Computed values

MACE-MPA-0 (machine-learned potential) gives CaPbSn2Te4 (Imma) a formation energy of -0.7 eV per atom.
TM predicts that CdSnZnO3 (P21/m) (remark: doubtful: it includes the strain energy of another functional's geometry) has a formation energy of -1.3 eV per atom.
rVV10 gives ordered Hf0.75Ti0.25Br2.5I0.5 (Cm, #8) (remark: doubtful) a formation energy of -1.5 eV per atom.
PBEsol predicts that ordered PdGeSe0.75S0.25 (P1, #1) has a formation energy of -0.5 eV per atom.
vdW-DF2 gives monoclinic V6C5 (C2/m) (remark: doubtful: it includes the strain energy of another functional's geometry) a formation energy of -0.5 eV per atom.
r2SCAN predicts that Ti12Al3CdP2 (P-6, #174) has a formation energy of -0.5 eV per atom.
HSE06+D3(BJ) gives HfTe2Se (Pm, #6) a formation energy of -0.9 eV per atom.
HSE06 predicts that Cs2K2ZnBiSb (R3m, #160) has a formation energy of -0.5 eV per atom.
PBEsol predicts that RhO2 (Pa-3) has a formation energy of -0.8 eV per atom. In the lab, RhO2 (P42/mnm) shows a formation enthalpy of -245 kJ/mol (extrapolated from measurements at 850 to 1,050 K, at 298 K, from a solid-state electrochemical cell's emf).
r2SCAN predicts that Ba2SrCaTi4O12 (I4mm) has a formation energy of -3.5 eV per atom.
rVV10 predicts that Hf3S2SeTe3 (P31m, #157) has a formation energy of -1.1 eV per atom.
PBEsol+SOC gives LaPd2Rh2Hg (Imm2, #44) (remark: doubtful: it includes the strain energy of another functional's geometry) a formation energy of -0.4 eV per atom.
MACE-MPA-0+D3(BJ) (machine-learned potential) predicts that Sr2AcYO4I2 (Amm2, #38) has a formation energy of -3.0 eV per atom.
SevenNet-0+D3(BJ) (machine-learned potential) predicts that two-layer pseudowollastonite (calcium metasilicate) (C2/c, #15) has a formation energy of -3.1 eV per atom. Experimentally, CaSiO3 (C2/c) has a formation enthalpy of -389.2 kcal/mol (pseudowollastonite, 298 K).
PET-OMat-S (machine-learned potential) gives SnPb5S3Se3 (Cm, #8) a formation energy of -0.5 eV per atom.
r2SCAN gives Cu2ZnSiS4 (Pmn21) a formation energy of -0.7 eV per atom.
PET-OMAD-S (machine-learned potential) gives Sr2GeAs2 (P2_1/c, #14) a formation energy of -0.9 eV per atom.
HSE06 gives ZrAuZn2 (F-43m, #216) (remark: doubtful: it includes the strain energy of another functional's geometry) a formation energy of -0.4 eV per atom.
r2SCAN gives ordered CdS0.4Se0.4Te0.2 (Cm, #8) a formation energy of -0.7 eV per atom.
HSE06 predicts that an atomically thin sheet of CdSnSCl2 (Cmcm, #63) (1L) (remark: doubtful: it includes the strain energy of another functional's geometry) has a formation energy of -0.9 eV per atom.
SCAN+rVV10 predicts that PdFe4Pt2 (Cm) (remark: doubtful: it includes the strain energy of another functional's geometry) has a formation energy of -0.3 eV per atom.
r²SCAN+SOC gives RuPt (R-3m, #166) (remark: doubtful: it includes the strain energy of another functional's geometry) a formation energy of 0.0 eV per atom.
HSE06+D3(BJ) predicts that a sheet of NbWS2Se2 (C2/m) (1 layer) (remark: doubtful: it includes the strain energy of another functional's geometry) has a formation energy of -0.8 eV per atom.
HSE06 gives Sr2RhCoSi2 (P-4m2, #115) a formation energy of -0.6 eV per atom.